Simulation summary

VNiInBr6 in P312 / r2SCAN meta-GGA (remark: not the ground state) / mean atomic volume: 27.3 Å^3/atom
ZnMg2O3 in P4/nmm, -1.5% strain applied along the [100] axis / vdW-DF2 / mean atomic volume: 10.1 Å^3/atom
ordered Ba0.25Ca0.75ZnGe in C2/m, -1.6% strain applied along the [001] axis / PET-OMAD-S (machine-learned potential) / mean atomic volume: 22.3 Å^3/atom
Ge in R-3m / HSEsol (remark: doubtful) / mean atomic volume: 18.5 Å^3/atom [experiment: Ge (Fd-3m): volume 22.64 Å³/atom (298 K, diffraction)]
AlHf4N4 in I4/m / GAM / mean atomic volume: 12.5 Å^3/atom
ZnPtScMg in F-43m / HISS / mean atomic volume: 17.1 Å^3/atom
Si2CGe in Pmn21 / DFT (PBEsol) / mean atomic volume: 14.6 Å^3/atom
MgCdZn2S4 in I-42m, -1.5% uniaxial strain along [110] / rMS-RPBEl / mean atomic volume: 22.2 Å^3/atom
ordered Ta0.5Nb0.5Pd2 in Pmmm / r2SCAN meta-GGA / mean atomic volume: 15.6 Å^3/atom
RhIrSr2N2 in Pmmm / HISS / mean atomic volume: 18.3 Å^3/atom
ordered Cd0.25Zn0.75Se0.75Te0.25 in R3m / PBEsol+D3(BJ) / mean atomic volume: 24.3 Å^3/atom
AlAcK2Se4 in P2/m / r²SCAN+SOC / mean atomic volume: 29.7 Å^3/atom
tetragonal InAgSe2, biaxial ε∥ = +1.5%, (110) plane / AM05 / mean atomic volume: 28.0 Å^3/atom [experiment: unstrained InAgSe2 (I-42d): volume 27.27 Å³/atom (diffraction)]
SnMgTe2 in R-3m / r2SCAN meta-GGA / mean atomic volume: 29.5 Å^3/atom
MnIn2 in P4/mmm / DFT (PBEsol) / mean atomic volume: 20.4 Å^3/atom
AlB2-type MgB2 in P6/mmm, +1.5% strain applied along the [11-20] axis / HSE06 hybrid DFT / mean atomic volume: 9.6 Å^3/atom [experiment: unstrained MgB2 (P6/mmm): volume 9.68 Å³/atom (diffraction)]
GaIn6P7 in R3m / GFN1-xTB (tight binding) / mean atomic volume: 25.9 Å^3/atom
LaSr2NaSe4 in P2/m / HSE06 hybrid DFT / mean atomic volume: 29.5 Å^3/atom
ZrSn2S4Se2 in P3m1, at 2 GPa / HSE06+D3(BJ) / mean atomic volume: 21.5 Å^3/atom
SiO2 in Pna21 / HSE06 hybrid DFT (remark: doubtful: two programs disagree under PBEsol) / mean atomic volume: 15.3 Å^3/atom [experiment: SiO2 (P3221): volume 12.56 Å³/atom (298 K, diffraction)]
TlRb2NaF6 in R-3, biaxial ε∥ = -0.75%, (0001) plane / TM / mean atomic volume: 16.7 Å^3/atom
AuRbSe2O8 in P-1 / DFT-LDA / mean atomic volume: 14.9 Å^3/atom [experiment: AuRbSe2O8 (C2/m): volume 15.55 Å³/atom (diffraction)]
B2NP in Pmn21, P = 6 GPa / PBEsol+D3(BJ) / mean atomic volume: 8.3 Å^3/atom
Al2Mg6La in P4/mmm / HSE06 hybrid DFT / mean atomic volume: 23.4 Å^3/atom
TiNa2K2Te4 in C222, biaxial ε∥ = +1%, (100) plane / MACE-MPA-0+D3(BJ) (machine-learned potential) / mean atomic volume: 37.2 Å^3/atom
CaB2HfO6 in R-3c / r²SCAN+SOC / mean atomic volume: 11.3 Å^3/atom
NaCaCdInBr6 in R3 / r²SCANh / mean atomic volume: 32.0 Å^3/atom
Zn2AgAu2Ca in P-3m1 / PBEsol+D3 / mean atomic volume: 17.7 Å^3/atom
TeSe2 in C2/m, -1% strain applied along the [001] axis / r²SCAN+D3(BJ) / mean atomic volume: 28.3 Å^3/atom
chalcopyrite ZnGeAs2 in I-42d, at 2 GPa / HSE06 hybrid DFT / mean atomic volume: 22.2 Å^3/atom [experiment: ZnGeAs2 (I-42d) at ambient pressure: volume 22.40 Å³/atom (diffraction)]
ordered AlP0.8As0.2 in I-4m2 / DFT (PBEsol) / mean atomic volume: 20.9 Å^3/atom
Mo2TiSi3 in Amm2 / HSE06 hybrid DFT / mean atomic volume: 14.1 Å^3/atom